Computed values

* YSc4N5 (R-3m), -1% uniaxial strain along [0001]: MACE-MPA-0+D3(BJ) (machine-learned potential) volume 11.8 A^3/atom
* AlB2-type ScB2 (P6/mmm): r2SCAN bulk modulus 196 GPa [measured: bulk modulus = 196 GPa (powder, high-pressure X-ray diffraction)]
* ordered Ge1.5Si1.5N4 (Cc), +1% biaxial strain in the (001) plane: HSE06@PBE computed Eg (direct) 4.621 eV
* SnWO5 (I4mm), on the lattice of TiWO5: PBEsol computed energy band gap 2.47 eV
* CuInO2 (P4mm): LDA D(E) averaged from about 0.2 eV below to about 0.2 eV above EF 0.280 states/eV per atom, Fermi velocity averaged over the Fermi surface 5.848 10⁵ m/s
* ordered Sn0.25Ge0.75Te (C2/m): PBEsol a-axis length 14.05 Å, b-axis length 4.233 Å, c-axis length 7.350 Å, crystal density 6.537 g/cm^3, mean nearest-neighbor separation 2.951 Å, lattice angle β of the conventional cell 100.2 °
* Sn2AsPCl2, nanosheet: r2SCAN+SOC harmonic mean of the directional hole effective masses 0.199 m₀
* Si2CGe (Cm): revTPSS (remark: doubtful: it includes the strain energy of another functional's geometry) formation enthalpy 0.14 eV per atom
* ordered AlP0.5As0.5 (P-4m2): PBE (remark: without LO-TO splitting) highest phonon wavenumber at q = 0 (without LO–TO splitting) 403 1/cm
* ZnZrSb2 (R3m), on the lattice of ZnTiSb2: PBE computed Eg (direct) 0.968 eV
* rutile GeO2 (P42/mnm), at 9 GPa: vdW-DF-cx (remark: doubtful: the differences between the cells may be largely numerical noise or rounding) lowest zone-center optical phonon frequency (negative if imaginary) 53.46 1/cm
* Mn3FeSi4 (R3), -1% uniaxial strain along [0001]: MACE-MPA-0 (machine-learned potential) volume 11.5 A^3/atom
* L12 MnNi3 (Pm-3m): PBEsol (remark: doubtful: it includes the strain energy of another functional's geometry) formation enthalpy -0.07 eV per atom
* SrBi2O4, nanosheet: PBE+D3 electron effective mass m* 0.78 m₀
* InAu3O2 (Pmma): PBEsol volume 18.6 A^3/atom
* CdSnSi2O6 (C2/c), +2.4% biaxial strain in the (001) plane, other dimensions held: TPSS computed energy band gap 2.88 eV